scalar-relativistic MP2 gives an isolated neutral He–Rh atom pair (lowest electronic state found, relative to the separate atoms) (remark: not checked against measurements) a pair potential V(r) at r = 0.07 Å of 10564.6 eV, a pair potential V(r) at r = 0.1 Å of 6143.6 eV, a pair potential V(r) at r = 0.125 Å of 4238.6 eV, a pair potential V(r) at r = 0.15 Å of 3069.4 eV, a pair potential V(r) at r = 0.2 Å of 1798.8 eV and a pair potential V(r) at r = 0.25 Å of 1168.7 eV.
RPBE//r2SCAN+rVV10 predicts that the reaction 1/2 H2(g) → H(surface) on initially bare Al(111), after adsorbing 3.6 H per nm² (0.83 nm² cell) (remark: r2SCAN+rVV10 missed its lab check) has a mean ΔE_rxn from zero up to this coverage of 0.37 eV and an incremental reaction energy, averaged from 1.2 per nm² up to this coverage of 0.38 eV.
LAK on r2SCAN geometries predicts that an O atom (bonded to 2 In and 1 Zn; 3.56 Å from the defect) at interstitial H (charge +1; as a hydroxyl; nearest metals In at 2.6 Å, In at 2.6 Å, In at 3.0 Å, Ga at 3.0 Å and Zn at 3.3 Å) in low-density amorphous structure of InGaZnO4 at 4.75 grams per cubic centimetre (remark: such values missed their lab check; a learned potential made the glass) has a ¹⁷O quadrupolar coupling constant C_Q of 4.40 MHz.
rev-vdW-DF2 predicts that an ordered monolayer of the alkyne C6H10 (R-C≡CH → RCC* + ½ H2, R = butyl) on bare (0001)-oriented cobalt surface (5.44 molecules per nm², 2 per cell) (remark: this kind of calculation missed its lab check; such changes were mostly too negative) has a ΔΦ of -1.45 eV.
PBEsol gives MgNiGe in No. 62 a unit cell dimension a of 6.4298 Å, a length of lattice vector b of 4.049 Å and a cell parameter along the c axis of 6.8455 Å. As measured, it has a = 6.474, b = 4.072, c = 6.943 Å (orthorhombic TiNiSi type, 300 K, Pnma setting, X-ray diffraction, on the paper's own axes).
harmonic transition-state theory on RPBE//rev-vdW-DF2 predicts that the step in which surface-bound cyclopentadienyl reacts with one O adatom to leave the CCHCHCHCH ring and OH bound to Ru(10-15) has a base-10 logarithm of the per-site forward rate constant in s⁻¹ at 200 °C and unit coverages of -5.0, a base-10 logarithm of the per-site forward rate constant in s⁻¹ at 300 °C and unit coverages of -1.8, a base-10 logarithm of the per-site forward rate constant in s⁻¹ at 400 °C and unit coverages of 0.5 and a log10(k_rev/s⁻¹) at 300 °C, per site at unit coverages of 0.4.
PBEsol (partly with r2SCAN force constants) + T-matrix and Boltzmann transport predicts that a P_Ga center in α-GaN (charge +2, no free-carrier scattering, 1e20 defects/cm³, averaged over directions) (remark: the same calculation in r2SCAN missed its lab check on dopants that give free carriers) has a lattice thermal conductivity at 300 K with defect scattering from the mass difference only of 170 W m⁻¹ K⁻¹.
harmonic transition-state theory on RPBE//rev-vdW-DF2 gives the CCHCHCCCO* fragmentation step giving CCHCHCC* + CO* on an Mo(111) slab (remark: the barrier may be too low, as DFT didn't follow the whole path) a 200 °C forward rate constant, log10(k/s⁻¹) of 7.1, a 300 °C forward rate constant, log10(k/s⁻¹) of 8.2, a 400 °C forward rate constant, log10(k/s⁻¹) of 9.0 and a log10(k_rev/s⁻¹) at 300 °C, per site at unit coverages of 5.1.
DD-PBE0 predicts that a single H substituting for one O in amorphous Ga–Zn oxide of composition Ga:Zn = 1:5 (remark: a learned potential made the glass; not checked against measurements; leaves out levels buried in the valence band; some of its traps are shallow in r2SCAN, and may ionise in a larger cell) has a σ_sites of the occupied KS defect level, charge -1 of 0.49 eV.
HSE06 gives the N_Si–Va_Si complex in diamond cubic Si (in its lowest form at each charge) a lowest principal value of the force dipole tensor at defect charge q = 0 (positive when it dilates the crystal) of -38.0 eV, a middle principal value of the elastic dipole tensor P_ij at q = 0 (positive = expands the crystal) of -21.3 eV and a highest principal component of the elastic dipole tensor, P_max (charge state 0, positive for expansion of the host) of -3.2 eV.
HSE06 predicts that an Y_Zn center in B4 ZnO (remark: a further charge may be stable; this method missed its lab check) has a maximum stable charge state, q_max of 1 e and a lowest stable charge state q of 0.00 e.
transition-state theory on ωB97M-V//r2SCAN+rVV10 gives the reaction O-H* + HfCp2Cl2 → O-Hf(C5H5)2Cl* + HCl (HfCp2Cl2 = dichlorobis(cyclopentadienyl)hafnium) at a full inhibitor layer of bis(dimethylamino)dimethylsilane (bound by SiMe2(NMe2)2 + H* → SiC4H12N* + C2H7N; 2.1 per nm²) on a-SiO2 with a surface OH coverage of 4.1 per nm² (1.45 nm² cell, gas at 10 Pa) (remark: not checked against measurements; an unconfirmed saddle; one patch of a glass that a learned potential made; the slab has a lower form; with estimated vibrations) a common logarithm of the net per-site reaction rate in s⁻¹ at 150 °C, competition from other reactions ignored of -10.2, a common logarithm of the net per-site reaction rate in s⁻¹ at 250 °C, competition from other reactions ignored of -8.9 and a common logarithm of the net per-site reaction rate in s⁻¹ at 350 °C, competition from other reactions ignored of -7.9.